Calculated properties

GGA-PBE run on Hf2Ta3WC6 [C2], +2% uniaxial strain along [100] finished: volume = 12 Å³/atom
GGA-PBEsol run on rhombohedral indium manganite [R3m] (remark: not the ground state) finished: volume = 11 Å³/atom
GGA-PBEsol run on CsTiICl2 [P4/mmm], -0.75% uniaxial strain along [100] finished: volume = 29 Å³/atom
PET-OMAD-S (machine-learned potential) run on hexagonal silica [P6₄22], uniaxially strained by +1.5% along [11̄00] finished: volume = 14 Å³/atom; vs lab value: unstrained SiO2 (P6222): volume = 13.23 Å³/atom (diffraction)
PET-OMat-S (machine-learned potential) run on TaMo2N3 [P-3m1] finished: volume = 10 Å³/atom
MACE-MPA-0 (machine-learned potential) run on tetragonal lanthanum palladium antimonide LaPdSb₂ [P4/nmm] finished: volume = 26 Å³/atom
Tersoff (force field) run on trigonal Ge₃Si₅ [P3m1] finished: volume = 21 Å³/atom
TPSS run on cubic intermetallic PdSn [Pm3̄m] finished: volume = 18 Å³/atom; vs lab value: PdSn (Pnma): volume = 18.74 Å³/atom (diffraction)
GGA-PBE run on Al3B5C [Amm2], -3% biaxial strain in the (001) plane finished: volume = 8 Å³/atom
MACE-MPA-0 (machine-learned potential) run on hexagonal molybdenum phosphide [P6₃/mmc] finished: volume = 14 Å³/atom; vs lab value: MoP (P-6m2): volume = 14.35 Å³/atom (diffraction)
PET-OMAD-S+D3(BJ) (machine-learned potential) run on orthorhombic Hf₃GeO₈ [Pmm2], at 3 GPa finished: volume = 10 Å³/atom
GGA-PBEsol run on tetragonal ZrSiO [P4/nmm] finished: volume = 13 Å³/atom